Computed values

With r²SCAN, we obtain for the (100) surface of Sc4InN5 in C2/m (9.2 Å film) a surface energy σ of 3.44 J/m2.
With LDA, we obtain for Al substituting for Si in HfVSi in P4/nmm (1 in 8) (remark: doubtful: it includes the strain energy of another functional's geometry) a ΔE_sub of 1.80 eV.
With HSE03, we obtain for the (11-20) facet of CdBe3S3Se in #160 (5.4 Å thick film) a calculated direct gap Eg,dir of 2.499 eV.
Calculations on a 2D form of Sb3GaSe4Te2 with HSEsol yield a calculated maximum gap around the Fermi energy of 0.843 eV and a calculated energy gap between occupied and unoccupied states of 0.843 eV.
Calculations on a 2D form of Sb2Se3 in #62 (number of layers: 3) with HSE06@PBE yield a calculated direct gap Eg,dir of 1.344 eV. As measured, bulk Sb2Se3 (Pnma) has a smallest direct gap of 1.22 eV.
With r2SCAN+D3(BJ), we obtain for PtSnSSe3 in #6 a formation energy from the elements of -0.47 eV/atom.
Calculations on the (100) surface of HfO2 in P42/nmc (7.1 Å film) with LDA yield a mean distance to the closest neighbouring atom of 1.993 Å, a film thickness measured between the outermost atomic centers of 5.603 Å and a shortest interatomic contact of 1.977 Å.
Calculations on TiZrSr2O6 in #225 with LDA yield a static relative permittivity of 323.2.
Calculations on a neutral N vacancy defect (next to 2 Hf and 4 Ti) in TiHfN2 in #59 (32-atom simulation cell) with PBE yield an average DOS within approximately ±0.4 eV of the Fermi level of 0.380 states/eV per atom.
With HSE06@PBE, we obtain for a (001) thin film of ZrSiO4 (thickness ~8 Å, Se replacing the outermost O atoms) an E_vac − E_VBM of 5.02 eV.
Calculations on neutral antisite In on the Ti sublattice in InTiZrN in #187 (32-site supercell, all Δμ = 0 relative to the elemental phases) with PBEsol (remark: doubtful: it includes the strain energy of another functional's geometry) yield an E_form of 3.50 eV.
Calculations on a Bi atom occupying a Se lattice site in cubic PdSe2 (with 6.25% bismuth) with LDA yield an average DOS within approximately ±0.4 eV of the Fermi level of 0.551 states/eV per atom.
Calculations on an In atom occupying a Ga lattice site (site 2 of 2) in AlGa2ScO6 in #146 (1 of 8 replaced) with PBEsol yield a ΔE_sub of 1.23 eV.
Calculations on the (100) surface of TaWGe2Si2 in C2/m (8.2 Å film) with PBEsol (remark: doubtful: it includes the strain energy of another functional's geometry) yield a surface energy σ of 1.95 J/m2.
With r²SCAN, we obtain for Mo2AlKO8 in #164 a volume per atom of 15.6 Å3/atom.
With r²SCAN, we obtain for the (100) facet of AlGa2P2As in #119 (7.8 Å thick film) a calculated direct gap Eg,dir of 1.982 eV.
With PBEsol, we obtain for Cd5SeTe4 in #160 (remark: doubtful: it includes the strain energy of another functional's geometry) a formation energy from the elements of -0.38 eV/atom.
Calculations on a neutral Si vacancy defect (site 2 of 2) in PdPtSi2 in #31 (32-atom simulation cell) with LDA yield an average DOS within approximately ±0.4 eV of the Fermi level of 0.229 states/eV per atom.
With PBEsol, we obtain for Pa2SO3 in #224 an average DOS within approximately ±0.4 eV of the Fermi level of 1.236 states/eV per atom and a highest Γ-point phonon frequency of the simulation cell of 429.3 1/cm.
With PBE, we obtain for the (11-20) facet of Li2ClBr in #156 (8.0 Å thick film) (remark: doubtful: it includes the strain energy of another functional's geometry) a surface energy σ of 0.16 J/m2.
Calculations on the (100) facet of Ga3In2N2As3 in #44 (7.8 Å thick film) with rSCAN (remark: doubtful: it includes the strain energy of another functional's geometry) yield a surface energy σ of 0.64 J/m2.
With PET-MAD-S 1.6 (machine-learned potential), we obtain for Hf3Ge2 in #127 a formation energy from the elements of -0.75 eV/atom.
With HSE06@PBE, we obtain for rock-salt PbSe in Fm-3m a calculated bandgap of 0.76 eV. Experiment gives it a band gap of 0.27 eV (powder, diffuse reflectance).
With r²SCAN, we obtain for HfPtSi2 in Pmc21 an average DOS within approximately ±0.2 eV of the Fermi level of 0.435 states/eV per atom.